Q: What does r2SCAN+rVV10 give for AgCdScI₆ in No. 149?
A: The volume is 34.6 Å3/atom.

Task: estimate the HSE06, on the structure from r2SCAN+rVV10, of the electrons alone, at long wavelengths result for Ba2ZnO2Br2 in C2/m.
Answer: birefringence Δn calculated with HSE06 0.048 and HSE06 refractive index 1.861

Q: What does r²SCAN give for ScNb₄GaB₂ in No. 140?
A: The volume is 14.7 Å3/atom.

Task: estimate the r2SCAN+rVV10 result for dolomite-type MgSn(BO₃)₂.
Answer: mass per unit volume 4.56 g/cc, formation energy ΔEcp relative to the most competing phases -30 meV/atom and cohesive energy (E_coh) 6.07 eV/atom

Task: estimate the an optimally tuned hybrid (PBE-based, with a spin-orbit correction) result for InAlO2 in I-42d.
Answer: computed Eg^dir − Eg (optimally tuned hybrid) 0.37 eV

Task: estimate the r2SCAN+rVV10 result for Nd₂SbTe₃ in No. 137.
Answer: heat of formation -1.46 eV/atom

Q: What does HSE06+D3 give for SbTeI in No. 160?
A: The volume is 33.9 Å3/atom.
Measurements on SbTeI (C2/m) find a volume of 34.63 Å³/atom (diffraction).

Task: estimate the r²SCAN result for Ac2MgSnO6 in R-3.
Answer: volume 13.5 Å3/atom